Calculated properties

| compound | symmetry | method | remark | calculated band gap [eV] | experiment |
|---|---|---|---|---|---|
| Ti3Ni2Zn3 | R-3m | r²SCAN | - | 0.00 | - |
| ZnBa2TeO6 | Fm-3m | r²SCAN | - | 1.56 | ZnBa2TeO6 (12-layer polytype, R-3m): band gap 3.52 eV (powder, UV-visible absorption) |
| Cd3Mg2Se5 | I-4m2 | DD-r²SCANH with spin-orbit coupling | - | 2.71 | - |
| Pt3SmH3 | P6_3/mmc | HSE06+D3 | 4f levels left out | 0.00 | - |
| Al2BiAs | P-4m2 | G0W0 with spin-orbit coupling | - | 0.56 | - |
| SnCdAg2SeS3 | Cm | DD-r²SCANH with spin-orbit coupling | - | 1.29 | - |
| Ta2CeO6 | P4/mmm | HSE06 | - | 0.00 | - |
| Ti4PbCa3O12 | Pm | HSE06 | - | 2.95 | - |
| Zn2TeS | Cm | G0W0 with spin-orbit coupling | - | 2.33 | ZnS0.5Te0.5 (alloy): band gap 2.36 eV |
| Ni3Ta2S8 | Pbam | r²SCAN+rVV10 | - | 0.66 | - |
| tetragonal zircon VBiO4 | I4_1/amd | HSE06 | - | 3.87 | - |
| Al2Ag2Te3Se | C2 | r²SCAN+rVV10 | - | 1.62 | - |
| Ca4MgZn(AsO4)4·4H2O | P-1 | HSE06 | - | 5.85 | - |
| Sn3Zn2O8 | P4_332 | HSE06 | - | 3.51 | - |
| CaSc2O4 | Cmcm | HSE06 | - | 4.49 | - |
| ZnCaLi | C2/m | r²SCAN | - | 0.00 | - |